## ordered Zn₀.₅Cd₀.₅O (P4/mmm, #123), (110) surface, 6.8 Å thick film
LDA+U results
density of states within about 0.2 eV of the Fermi level: 0.069 states/eV per atom

## Mo₆W (R3̄, #148), (112̄0) surface, 5.9 Å thick film
DFT (PBEsol) results
density of states within about 0.2 eV of the Fermi level: 1.059 states/eV per atom

## Ti2VN3 (I4/mmm)
r²SCAN+rVV10 results
density of states within about 0.2 eV of the Fermi level: 0.521 states/eV per atom

## FeB-type hafnium monosilicide (Pnma, #62), (100) surface, 3.5 Å thick film
PW91 results
density of states within about 0.2 eV of the Fermi level: 0.839 states/eV per atom

## tetragonal Ba-122
DFT (PBE) results
remark: doubtful
density of states within about 0.2 eV of the Fermi level: 0.653 states/eV per atom

## L10 CuNi, (110) surface, 14.0 Å thick film
DFT (PBEsol) results
density of states within about 0.2 eV of the Fermi level: 1.578 states/eV per atom

## PdNb2S6 (C2/m), sheet, 2 layers
DFT-LDA results
density of states within about 0.2 eV of the Fermi level: 0.155 states/eV per atom

## CuO (P42/mmc)
WC results
density of states within about 0.2 eV of the Fermi level: 0.561 states/eV per atom
mean Fermi velocity: 2.955 10⁵ m/s

## CuAuSb₂ (P3̄m1, #164), (101̄0) surface, 11.1 Å thick film
r2SCAN meta-GGA results
density of states within about 0.2 eV of the Fermi level: 0.279 states/eV per atom

## Fe3Al (Fm-3m)
r2SCAN meta-GGA results
density of states within about 0.2 eV of the Fermi level: 0.913 states/eV per atom
mean Fermi velocity: 3.092 10⁵ m/s
spin polarisation near the Fermi level: -61.03 %
largest spin moment on one atom: 2.496 μB
lab value: ordered moment 2.18 μB (for Fe)

## manganese metal (Mn) (Fm3̄m, #225)
DFT (PBEsol) results
remark: doubtful
density of states within about 0.2 eV of the Fermi level: 1.510 states/eV per atom
mean Fermi velocity: 3.960 10⁵ m/s

## MnCaSi (P4/nmm, #129), (100) surface, 9.8 Å thick film
DFT (PBE) results
density of states within about 0.2 eV of the Fermi level: 0.792 states/eV per atom
spin polarisation near the Fermi level: -18.04 %
largest spin moment on one atom: 2.419 μB